Computed values

rhombohedral Sr₂Ca(PO₄)₂ (R3̄m, no. 166) by hybrid DFT (HSE06) -> computed smallest direct band-gap energy Eg,dir 7.58 eV, computed band gap including spin-orbit coupling 7.41 eV
tetragonal AgAl₃As₂Te₂ (P4̄m2, no. 115) by hybrid DFT (HSE06) -> computed smallest direct band-gap energy Eg,dir 1.64 eV
Ag2CuPTe4 (I-4) by hybrid DFT (HSE06) -> computed smallest direct band-gap energy Eg,dir 0.53 eV
tetragonal FeAl₂O₄ (I4₁/amd, no. 141) by hybrid DFT (HSE06) -> computed smallest direct band-gap energy Eg,dir 3.72 eV
Li2SrSnS4 (I-42m) by hybrid DFT (HSE06) -> computed smallest direct band-gap energy Eg,dir 3.65 eV [lab value: band gap 3.1 eV (powder, optical absorption edge)]
orthorhombic CsZnI₃ (Cmc2₁, no. 36) by hybrid DFT (HSE06) -> computed smallest direct band-gap energy Eg,dir 4.08 eV, computed band gap including spin-orbit coupling 3.78 eV
rock-salt CaO (Fm-3m), no spin by r2SCAN+rVV10 -> computed smallest direct band-gap energy Eg,dir 4.53 eV [lab value: CaO (NaCl type, Fm-3m): smallest direct gap 6.88 eV (single crystal, 2 K, direct gap at X point)]
monoclinic TiS₃ (P2₁/m, no. 11) by hybrid DFT (HSE06) -> computed smallest direct band-gap energy Eg,dir 1.10 eV [lab value: band gap 1.3 eV]
monoclinic BiIn₃Te₃ (Cm, no. 8) by hybrid DFT (HSE06) -> computed smallest direct band-gap energy Eg,dir 0.31 eV, computed band gap including spin-orbit coupling 0.10 eV
Pb2O3 (P21/c) by hybrid DFT (HSE06) -> computed smallest direct band-gap energy Eg,dir 2.27 eV, computed band gap including spin-orbit coupling 2.05 eV, ρ 9.84 g/cc, formation energy with respect to competing phases 28 meV per atom [lab value: density 10.05 g/cm³ (monoclinic)]
tetragonal Ga₄GeSb₂Te (I4̄, no. 82) by HSE06+D3 -> computed smallest direct band-gap energy Eg,dir 1.17 eV, computed band gap including spin-orbit coupling 0.84 eV, ρ 5.64 g/cc, formation energy with respect to competing phases 6 meV per atom
monoclinic InTeS (P2₁/c, no. 14) by hybrid DFT (HSE06) -> computed smallest direct band-gap energy Eg,dir 1.15 eV, computed band gap including spin-orbit coupling 1.11 eV